Computed values

* rutile (TiO2): DFT (LDA) average volume per atom 10.0 Å³ per atom; vs experiment: volume = 10.41 Å³/atom (diffraction)
* In5GaSbPAs4 (#6): PET-OMat-S (machine-learned potential) average volume per atom 29.2 Å³ per atom